compound & symmetry & case & theory & result & experimental value \\
\hline
Ta14SiGe & Cmmm & - & r²SCAN & Si–neighbour distance averaged over the 8 closest atoms 2.833 angstrom & - \\
rhombohedral Y$_{8}$Pt$_{3}$PSe$_{4}$ & R$\bar{3}$m & neutral Pt$_\text{i}$ defect, 32 atoms per supercell & optPBE-vdW & mean density of states in a window of roughly ±0.4 eV centred on E$_{F}$ 0.581 states/eV per atom & - \\
tetragonal Co$_{4}$PtNi$_{4}$(110) slab & I4/mmm & 10.6 Å thick & r²SCAN & net magnetic moment μ 1.24 μB per atom & - \\
orthorhombic silver aluminum oxide & - & Ni$_\text{Al}$ defect, substituted fraction x = 1/8 & DD-r²SCANH & calculated widest DOS gap near the Fermi level E$_{F}$ 3.422 eV; calculated ε(lowest unoccupied) − ε(highest occupied) 3.422 eV; net spin magnetization integrated over the cell 3 μ_B; largest single-site spin moment (m$_{max}$) 2.174 μ_B & undoped AgAlO2 (Pna21): band gap = 2.83 eV \\